Computed values

B2 ruthenium aluminide (space group #221), under an applied pressure of 12 GPa by DFT (LDA) → bulk modulus 286 GPa; vs experiment: RuAl (Pm-3m) at ambient pressure: bulk modulus = 208 GPa
layered lithium cobalt oxide by DFT-PBEsol → volume 7.9 Å³/atom; vs experiment: volume = 8.06 Å³/atom (diffraction)
3R-calcium disilicide, under an applied pressure of 4 GPa by DFT-PBE → density of states within about 0.2 eV of the Fermi level 0.234 states/eV per atom, mean Fermi velocity 4.024 10⁵ m/s
Ir2CS (space group #194) by DFT-PBEsol (remark: without LO-TO splitting) → top optical phonon 380 cm-1